Computed values

[r2SCAN meta-GGA] TiNi austenite: incompressibility = 172 GPa; vs measured: bulk modulus 140 GPa (B2)
[PET-OMAD-S (machine-learned potential)] hexagonal HfB2: incompressibility = 226 GPa; vs measured: bulk modulus 282 GPa (powder, radial X-ray diffraction under pressure)